Simulation summary

WPd3 in I4/mmm, No. 139 by r²SCAN → DOS within ~0.2 eV of EF 0.617 states/eV per atom, mean magnitude of the group velocity on the Fermi surface 4.182 10⁵ m/s
Ga5AlN2P4 in P3m1 by PET-OMat-S (machine-learned potential) → lowest zone-center optical phonon frequency (negative if imaginary) 49.87 cm⁻¹
B2 RhHf by HSE12s → volume per atom 17.2 Å3/atom [experiment: volume 16.80 Å³/atom (diffraction)]
YZnSn2 in P4/nmm, No. 129, biaxially strained by -0.5% in the (001) plane by HSE → computed E_gap 0.00 eV